Computed values

Q: What does DFT (r2SCAN) give for La2Pt4ZnSi3 (P-4m2)?
A: The atomic volume is 18.5 Å^3/atom.

Task: estimate the HSE06+D3 result for Ag2TeO3 (silver(I) tellurite) (P2_1/c).
Answer: atomic volume 14.6 Å^3/atom
In the lab, Ag2TeO3 (P21/c) shows a volume of 15.13 Å³/atom (diffraction).

Task: estimate the DFT (r2SCAN) result for Ba4PdTaO8 (Cmmm).
Answer: atomic volume 16.1 Å^3/atom

Q: What does r2SCAN+rVV10 give for AgMgGaTe3 (Cc)?
A: The atomic volume is 31.2 Å^3/atom.

Q: What does DFT (r2SCAN) give for MoGeSi (I4mm)?
A: The atomic volume is 14.2 Å^3/atom.

Q: What does hybrid DFT (HSE06) give for BaY2S4 (Pnma)?
A: The atomic volume is 25.6 Å^3/atom.

Q: What does DFT (r2SCAN) give for Hf2Re3Mn (P6_3/mmc)?
A: The atomic volume is 16.7 Å^3/atom.

Task: estimate the vdW-DF3-opt2 result for Ge3TeS2 (P3m1).
Answer: atomic volume 22.6 Å^3/atom